Calculated properties

DFT-LDA gives KCsSiF6 (F-43m, #216) a cell volume per atom of 15.8 Å³/atom.
PET-OMat-S+D3(BJ) (machine-learned potential) predicts that chalcopyrite CuInSe2 (I-42d) has a cell volume per atom of 24.3 Å³/atom. When CuInSe2 (I-42d) is measured, the volume is 24.30 Å³/atom (293 K, diffraction).
GGA-PBE gives Ni2Mo2W (C2/m, #12) a cell volume per atom of 13.9 Å³/atom.
DFT-LDA gives cubic perovskite CaSnO3 (Pm-3m) a cell volume per atom of 12.6 Å³/atom. Experiment gives CaSnO3 (Pm-3m) a volume of 12.28 Å³/atom (diffraction).
PBE+D3 gives Ga3PAs2 (Imm2, #44) a cell volume per atom of 22.6 Å³/atom.
SevenNet-l3i5+D3(BJ) (machine-learned potential) predicts that Al3BP4 (P-43m, #215) has a cell volume per atom of 17.2 Å³/atom.
MACE-MPA-0 (machine-learned potential) predicts that VTa2CN2 (P3m1, #156) has a cell volume per atom of 10.4 Å³/atom.
PET-OMat-S (machine-learned potential) predicts that HfZrN2 (C2/m) has a cell volume per atom of 11.9 Å³/atom.
GGA-PBE predicts that Si2GeC (P-4m2, #115) has a cell volume per atom of 15.4 Å³/atom.
GGA-PBEsol gives VBGe2 (P3m1, #156) a cell volume per atom of 14.8 Å³/atom.
PET-OMat-S (machine-learned potential) gives CdHgTe2 (P4/mmm) a cell volume per atom of 28.9 Å³/atom.
SevenNet-l3i5 (machine-learned potential) predicts that CdMn2S4 (Fd-3m) (remark: not the ground state) has a cell volume per atom of 20.3 Å³/atom.
r²SCAN predicts that LaSi2NbO8 (I-4m2) has a cell volume per atom of 11.9 Å³/atom.
PBE+D3(BJ) gives MoSeTe (Pm) a cell volume per atom of 22.1 Å³/atom.
rigid-ion Morse (force field) predicts that ordered Sn0.5Si0.25Ge0.25O2 (Immm, #71) has a cell volume per atom of 10.4 Å³/atom.
SevenNet-0 (machine-learned potential) gives CuLi2TeS3I (Cm, #8) a cell volume per atom of 24.3 Å³/atom.
GFN1-xTB (tight binding) predicts that SnGe3 (P3m1) has a cell volume per atom of 26.1 Å³/atom.
GGA-PBEsol gives ordered CdTe0.5S0.5 (P4/mmm, #123) a cell volume per atom of 23.4 Å³/atom.
GGA-PBEsol predicts that WHf3C4 (P4/mmm, #123) has a cell volume per atom of 11.6 Å³/atom.
MACE-MPA-0 (machine-learned potential) predicts that Sc2FeS4 (Fd-3m, #227) has a cell volume per atom of 20.8 Å³/atom. Experiment gives Sc2FeS4 (Fd-3m) a volume of 20.82 Å³/atom (diffraction).
PET-OMat-S (machine-learned potential) predicts that Bi2FeRuO6 (R3) has a cell volume per atom of 13.2 Å³/atom.
PET-MAD-S 1.6 (machine-learned potential) gives NbMoW (P-3m1) a cell volume per atom of 16.5 Å³/atom.
MACE-MPA-0 (machine-learned potential) gives AlIn3N4 (P3m1) a cell volume per atom of 14.7 Å³/atom.
MACE-MPA-0 (machine-learned potential) gives In2AlGa2As5 (P1) a cell volume per atom of 25.9 Å³/atom.
GGA-PBEsol predicts that Ru3Ir (Imm2, #44) has a cell volume per atom of 13.5 Å³/atom.
MEAM (force field) gives CuCo (P4/mmm, #123) a cell volume per atom of 11.6 Å³/atom.
GGA-PBEsol gives Ti2AlSi2Ge (C2) a cell volume per atom of 14.8 Å³/atom.
r²SCAN predicts that ordered CdS0.8Se0.2 (Imm2, #44) has a cell volume per atom of 26.1 Å³/atom.
GGA-PBEsol predicts that In4AlAs2P2Sb (C2) has a cell volume per atom of 26.9 Å³/atom.
GGA-PBEsol predicts that AlGaInSb3 (Imm2, #44) has a cell volume per atom of 30.8 Å³/atom.
GGA-PBEsol gives ordered BiSeI0.5Br0.5 (Pmn2_1, #31) a cell volume per atom of 30.7 Å³/atom.
MACE-MPA-0 (machine-learned potential) gives ordered Cd0.25Mg0.75O (Amm2, #38) a cell volume per atom of 13.9 Å³/atom.